{"formula": "CuAgC4N6", "sg": "Amm2", "case": "(001) plane strained biaxially by -1%", "xc": "DFT-r2SCAN", "atomic volume [Å^3/atom]": 13.7}
{"formula": "TaHg3", "sg": "P-6m2", "xc": "DFT (LDA)", "atomic volume [Å^3/atom]": 19.2}
{"formula": "C20H14F4O4", "sg": "P-1", "case": "at p = 2 GPa", "measured": "C20H14F4O4 (P-1) at ambient pressure: volume = 10.56 Å³/atom (203 K, diffraction)", "xc": "CHGNet 0.3.0+D3(BJ) (machine-learned potential)", "atomic volume [Å^3/atom]": 8.4}
{"formula": "HgF", "sg": "I4/mmm", "case": "at 1 GPa", "measured": "HgF (I4/mmm) at ambient pressure: volume = 18.25 Å³/atom (diffraction)", "xc": "vdW-DF-cx", "atomic volume [Å^3/atom]": 17.4}
{"formula": "ordered Mg0.2Cd0.4Hg0.4Se", "sg": "R3m", "xc": "DFT-r2SCAN", "atomic volume [Å^3/atom]": 28.7}
{"formula": "Fe2MnPt", "sg": "Fm-3m", "xc": "SevenNet-l3i5 (machine-learned potential)", "atomic volume [Å^3/atom]": 12.7}
{"formula": "Ti3Te4", "sg": "R-3", "xc": "DFT-PBEsol", "atomic volume [Å^3/atom]": 27.0}
{"formula": "AgYPo2", "sg": "R-3m", "xc": "DFT-r2SCAN", "atomic volume [Å^3/atom]": 31.5}